Computed values

Within PBE, clinoenstatite-type magnesium metagermanate is found to have a cell parameter a of 9.751 Å, a b-axis length of 9.083 Å, a c-axis length of 5.243 Å, a D_calc of 4.225 g/cm³, a mean nearest-neighbour (NN) spacing of 1.830 Å and an angle between the a and c axes of the conventional cell of 101.1 deg. As measured, it has a = 9.604, b = 8.937, c = 5.16 Å (298 K, X-ray powder diffraction, on the paper's own axes). As measured, MgGeO3 (ilmenite, R-3) has a density of 4.97 g/cm³.

Within PBEsol, RuNiAl₂ (I4/mmm, #139) is found to have a volume per atom of 12.5 Å³/atom.

Within rSCAN, lanthanum oxyfluoride (P4/nmm, #129) is found to have a calculated smallest direct gap of 2.815 eV.

Ti₆Co₃Al₇ (Pmm2, #25) was studied in EAM (force field), where its volume per atom equals 16.0 Å³/atom.

Within PBE, a two-dimensional structure of ordered Sn₀.₅Ge₀.₅O₂ (+1.6% uniaxial strain along a shortest lattice vector) is found to have an elastic strain energy of 2.326 meV/atom and a uniaxial membrane stress (negative in compression) of 1.830 N/m.

Within rVV10, WMoSTe₃ (P3m1, #156) is found to have a cell parameter a of 3.499 Å, a c-axis length of 13.78 Å, a D_calc of 7.897 g/cm³, a mean nearest-neighbour (NN) spacing of 2.667 Å, a d_min(Te–first shell) of 2.751 Å and a longest center-to-vertex distance in the Te coordination polyhedron of 2.767 Å.

gallium antimonide was studied in SCAN, where its volume per atom equals 28.8 Å³/atom.

Zr3GeO8 (I-42m) was studied in LDA, where its volume per atom equals 10.6 Å³/atom. When it is measured, the volume is 10.91 Å³/atom (diffraction).